* PbZn3STe3 (space group No. 160): r2SCAN+SOC volume 29.7 Å³/atom
* Y2SbTe (space group No. 12): PBEsol volume 28.4 Å³/atom
* Sc2PdAu (space group No. 123): vdW-DF-cx volume 18.3 Å³/atom
* Mg4CdZnO6 (space group No. 10): PBEsol volume 10.1 Å³/atom
* L12 TiCo3 (space group Pm-3m), +0.75% biaxial strain in the (001) plane: MACE-MPA-0 (machine-learned potential) volume 11.7 Å³/atom [experiment: unstrained TiCo3 (Pm-3m): volume = 11.38 Å³/atom (diffraction)]
* HfRuFeGe (space group No. 216): HSE06 volume 14.1 Å³/atom
* Li3Ga (space group No. 225): rMS-RPBEl volume 16.6 Å³/atom
* orthorhombic antimony(III) sulfide: rVV10 volume 25.5 Å³/atom [experiment: volume = 24.37 Å³/atom (diffraction)]
* SrCaGaSbO6 (space group I-4): mBEEF volume 12.1 Å³/atom
* CaZnAl (space group No. 216): HSE06 volume 24.4 Å³/atom
* NiGaO3 (space group No. 194), (11-20) biaxial strain, ε = +1%: r2SCAN volume 9.9 Å³/atom
* Zn3Se2Te (space group No. 21): PET-OMat-S+D3(BJ) (machine-learned potential) volume 22.0 Å³/atom
* Ta2NbSi2 (space group No. 127): r2SCAN volume 15.7 Å³/atom
* AgCu2AsO4 (space group I-42m): PBEsol volume 12.5 Å³/atom
* InGa2B2As5 (space group No. 160): PET-OMat-S (machine-learned potential) volume 20.7 Å³/atom
* ilmenite-type zinc metasilicate: r2SCAN+rVV10 volume 8.9 Å³/atom [experiment: ZnSiO3 (C2/c): volume = 11.05 Å³/atom (diffraction)]